Simulation summary

1. V$_2$PbO$_6$ (C2/m): r2SCAN+U heat of formation -2.15 eV per atom [experiment: V2PbO6 (Pnma): formation enthalpy -1842 kJ/mol, or -2.121 eV/atom (room-temperature solution calorimetry)]
2. Cu$_2$ScGeSi (P4/nmm): DFT (r2SCAN) calculated band-gap energy 0.00 eV
3. rutile VO$_2$ (P4$_2$/mnm): DFT (r2SCAN) bulk modulus 242 GPa [experiment: VO2 (monoclinic M1, P21/c): bulk modulus 194 GPa (single crystal, 300 K, single-crystal XRD equation of state)]
4. CrZnO$_4$ (Cmcm), (011) surface: band alignment in G0W0 (on r2SCAN's bands) ionization energy (G0W0) 9.01 eV, E$_{vac}$ − E$_{CBM}$ (G0W0, most stable face) 5.20 eV
5. Si: the Si(001) surface with 1 Ge and 2 Si added, structure 349b95: our DFT code (PBEsol) energy relative to the starting structure 0.27 eV
6. Ba$_2$KBr$_5$ (P2$_1$/c): r2SCAN+U ΔSCF, scaled to measurement est. lowest Eu(II) 4f-to-5d transition energy in absorption 3.09 eV
7. GaAs-based alloy (GaP fraction: 40%, dopant: Be, doping level: 10^18.35/cm³, growth temp.: 1000 °C, anion share: 0.25): VASP (PBEsol with hybrid band edges) log10 hole carrier concentration (cm-3) 18.30, compensating charge density (log10 of the value in cm⁻³) 14.22, supersaturation expressed as a chemical potential difference -0.760 eV
8. Cu3Au-type Ir$_3$Hf at Hf richness 0.15: our DFT code (PBE, five facets) average E$_{surf}$ 2.59 J m-2, work-function variation 409 meV, average surface stress f 2.25 N/m
9. Cu: the Cu(100) surface with 2 Cu and 1 Si added, structure 0613c8: our DFT code (PBEsol) energy relative to the starting structure -0.68 eV
10. Cd in Ag at 750 °C and −1.5 GPa: PBEsol energies in the five-frequency model (remark: positive pressure is hydrostatic tension) diffusion activation energy Q$_{solute}$ 1.81 eV
11. CH3|Ge4|H with 11.5×10¹² holes per cm²: DFT (r2SCAN) gate bias voltage -0.0299 V, capacitive effective thickness 1.74 nm
12. Th3N4 (R-3m): hybrid DFT (HSE06) calculated band-gap energy 2.36 eV [experiment: band gap 1.7 eV]
13. Si(111) with mixed H/I/SiH$_3$ termination (1/3 ML each) under −2.5% strain: DFT (PBEsol) ΔE of the grafting reaction -0.298 eV per site
14. Ta5Si3As (P-1): r2SCAN+rVV10 heat of formation -0.50 eV per atom
15. WS$_2$ incorporating 25% WSe$_2$ and 10^20.5 tantalum atoms per cm³, grown at 1100 °C with anion share 0.6 under a hydrogen pressure of 10^−3 bar and subsequently heat-treated at 775 °C: our DFT code (r2SCAN) (remark: hydrogen from H2 or its compound with the anion, whichever gives it the lower chemical potential; in holes, at the solubility limit) log₁₀(doping limit/cm⁻³) 20.88
16. TaS2Cl2 (C2/m): r2SCAN+rVV10 heat of formation -1.23 eV per atom
17. HS–Si–Si(NH)–CH3 dimers at +1.5% strain: DFT (PBE) ΔE(strain + steric) 1.05 eV per dimer, ionization potential 4.26 eV
18. NiSi3As (P-3m1): DFT (r2SCAN) heat of formation -0.21 eV per atom
19. InCd$_2$LiTe$_4$ (I$\bar{4}$2m), (102) surface: r2SCAN+rVV10 surface energy 0.41 J m-2
20. NbON (P4/nmm): r2SCAN+D4 heat of formation -1.83 eV per atom
21. TlSe-type InTlTe$_2$: r2SCAN+rVV10 volume 33.0 A^3/atom [experiment: volume 32.38 Å³/atom (diffraction)]
22. CuBSeS (Pna2$_1$): DFT (r2SCAN) heat of formation -0.30 eV per atom
23. TlMn$_3$C (Pm$\bar{3}$m), (100) surface: RPBE ΔE_H (RPBE) -0.18 eV, ΔE_CH$_3$* (RPBE) 1.00 eV, RPBE-calculated ΔE$_{ads}$(H) − ΔE$_{ads}$(CH$_3$) -1.18 eV
24. beta-WB (Cmcm), (111) surface: RPBE ΔE_N (RPBE) -0.46 eV, ΔE_O (RPBE) -0.56 eV, difference in energy of adsorption (N minus O) at the GGA-RPBE level 0.10 eV